Computed values

compound & space group & system & functional & remark & ω_max(Γ) [cm⁻¹] & experimental value \\
\hline
HfZrSn2Se8 & I-4m2 & - & DFT-PBEsol & without LO-TO splitting & 274 & - \\
zinc telluride (ZnTe) & - & under +6.75% shear between [001] and [110] & DFT-PBEsol & without LO-TO splitting & 186 & unstrained ZnTe (zinc blende, F-43m): highest zone-centre phonon 177 cm⁻¹ (single crystal, 300 K, off-resonance Raman) \\
CoAl4 & No. 166 & - & HISS & doubtful: the run may have ended in a false, metastable or unconverged electronic or spin state; without LO-TO splitting & 318 & - \\
ordered In0.75Al0.25P0.25Sb0.75 & No. 160 & - & DFT-PBEsol & without LO-TO splitting & 406 & - \\
NbRh2Al3 & No. 123 & +1% biaxial strain parallel to (001) & PET-OMat-S (machine-learned potential) & without LO-TO splitting & 368 & - \\
Sn3S2Se4 & P-3m1 & +4.5% biaxial strain in the (0001) plane, other dimensions held & rVV10 & without LO-TO splitting & 260 & - \\
ZnGePAs & No. 160 & - & DFT-r2SCAN & without LO-TO splitting & 380 & - \\
MoRh & No. 187 & - & DFT-r2SCAN & without LO-TO splitting & 200 & - \\
NiAs-type MgTe & P63/mmc & +1.5% biaxial strain in the (0001) plane, other dimensions held & AM05 & without LO-TO splitting & 297 & - \\
Ag2ZnGeTe4 & No. 82 & - & DFT-PBEsol & without LO-TO splitting & 212 & - \\
Nb2CrFe & No. 225 & - & MACE-MPA-0 (machine-learned potential) & without LO-TO splitting & 250 & - \\
iron disilicide (FeSi2) & No. 123 & +2% uniaxial deformation along [001], cell otherwise fixed & DFT (LDA) & without LO-TO splitting & 521 & - \\
CrRh & No. 51 & - & DFT-HSE06 & without LO-TO splitting & 269 & - \\
Eu6STe5 & No. 12 & - & MACE-MPA-0 (machine-learned potential) & without LO-TO splitting & 169 & - \\
Y3GaAlSb5 & No. 160 & - & PET-OMAD-S (machine-learned potential) & without LO-TO splitting & 297 & - \\
PdNi2InSb & No. 156 & - & DFT-HSE06 & without LO-TO splitting & 272 & - \\